{"formula": "TaV2WO8", "sg": "#35", "xc": "PBEsol", "remark": "not the ground state", "formation energy [eV/atom]": -2.45}
{"formula": "ordered Ga0.5Al0.5N", "sg": "#156", "xc": "SevenNet-0 (machine-learned potential)", "frequency of the lowest Γ-point optical mode (negative values denote imaginary frequencies) [cm⁻¹]": 179.8}
{"formula": "HfS2", "sg": "#136", "xc": "PBE", "calculated direct gap Eg,dir [eV]": 0.374}
{"formula": "ZrNbMo2N4", "sg": "P2/m", "xc": "PBE", "remark": "doubtful: it includes the strain energy of another functional's geometry", "formation energy [eV/atom]": -0.76}
{"formula": "KF", "sg": "Fm-3m", "xc": "GW (G0W0 from PBEsol)", "calculated energy band gap [eV]": 9.54, "measured": "band gap 10.8 eV (rock salt, mostly low-temperature values)"}
{"formula": "rock-salt SnSb", "sg": "#225", "case": "-1% uniaxial strain parallel to [001]", "xc": "PBEsol", "average volume per atom [Å3/atom]": 28.0, "measured": "unstrained SnSb (Fm-3m): volume 28.79 Å³/atom (diffraction)"}
{"formula": "H4CoO2Cl2", "sg": "#12", "xc": "PBE", "calculated energy band gap [eV]": 0.45}
{"formula": "half-Heusler HfNiSi", "case": "-0.75% (001) biaxial strain", "xc": "PW91", "average volume per atom [Å3/atom]": 16.1}
{"formula": "Zr2N2ClBr", "sg": "Pmm2", "xc": "PBE+D3(BJ)", "formation energy [eV/atom]": -1.83}
{"formula": "SrCaVO4", "sg": "#107", "case": "-2.4% uniaxial strain parallel to [001]", "xc": "PBE", "mean density of states in a window of roughly ±0.2 eV centred on EF [states/eV per atom]": 0.361, "spin polarisation of the electronic states near the Fermi level [%]": 83.79, "maximum spin magnetic moment on a single atom [Bohr magnetons]": 0.714}
{"formula": "orthorhombic tridymite (SiO2)", "sg": "C2221", "case": "-1% biaxial strain in the (001) plane", "xc": "HSE06@PBE", "calculated direct gap Eg,dir [eV]": 7.337, "measured": "unstrained SiO2 (P42/mnm): optical gap 8.75 eV (single crystal, 290 K, optical absorption threshold)"}
{"formula": "RhCo", "sg": "P-6m2", "case": "+1% biaxial strain in the (0001) plane", "xc": "rev-vdW-DF2", "total magnetic moment per atom [Bohr magnetons per atom]": 1.20}
{"formula": "HfTiMo2CN3", "sg": "P3m1", "case": "+2.4% uniaxial strain along [1-100]", "xc": "PBE", "average volume per atom [Å3/atom]": 10.8}
{"formula": "MgCd2ZnTe4", "sg": "#8", "case": "-1% (001) biaxial strain", "xc": "PBE0@PBE", "calculated energy band gap [eV]": 2.45}
{"formula": "8H-ZnS", "xc": "PBE0@PBE", "calculated direct gap Eg,dir [eV]": 4.175, "measured": "band gap 3.83 eV (8H)"}
{"formula": "Ba3HfSn2O9", "sg": "#123", "xc": "rSCAN", "me* [m₀]": 0.28}
{"formula": "Ni3Zn3GaSb", "sg": "Amm2", "case": "+2.4% biaxial strain in the (001) plane, other dimensions held", "xc": "PBEsol", "mean density of states in a window of roughly ±0.2 eV centred on EF [states/eV per atom]": 0.426, "strain-induced change in total energy [meV per atom]": 12.00, "average in-plane normal stress (+ tensile, − compressive) [GPa]": 5.957}
{"formula": "SbSBr", "sg": "#62", "xc": "LDA", "calculated energy band gap [eV]": 1.55, "measured": "band gap 2.2 eV"}
{"formula": "xenotime YPO4", "sg": "#141", "case": "strained +4.5% in shear between [100] and [001]", "xc": "PET-MAD-S 1.6 (machine-learned potential)", "remark": "without LO-TO splitting", "maximum zone-center phonon frequency (no LO-TO splitting) [cm⁻¹]": 1020, "measured": "unstrained YPO4 (I41/amd): highest zone-centre phonon 1056 cm⁻¹ (295 K, micro-Raman)"}
{"formula": "Y6ScInN8", "sg": "#10", "xc": "PBE", "remark": "doubtful: it includes the strain energy of another functional's geometry", "formation energy [eV/atom]": -1.47}
{"formula": "Ti2NbMoAl12", "sg": "#123", "xc": "PET-OMat-S (machine-learned potential)", "Hill shear modulus [GPa]": 82.90, "VRH-averaged elastic modulus E [GPa]": 200.1, "C11 [GPa]": 187.7, "C12 [GPa]": 94.04, "C13 [GPa]": 57.10, "C33 [GPa]": 231.8}
{"formula": "TeSe3", "sg": "P4/mmm", "case": "-0.8% uniaxial strain along [001]", "xc": "PET-OMAD-S (machine-learned potential)", "remark": "without LO-TO splitting", "maximum zone-center phonon frequency (no LO-TO splitting) [cm⁻¹]": 145}
{"formula": "NaLaZr2O6", "sg": "#44", "xc": "PBE0@PBE", "calculated direct gap Eg,dir [eV]": 6.418}
{"formula": "Cd4Pb2S3Se3", "sg": "#156", "xc": "PET-OMat-S (machine-learned potential)", "formation energy [eV/atom]": -0.53}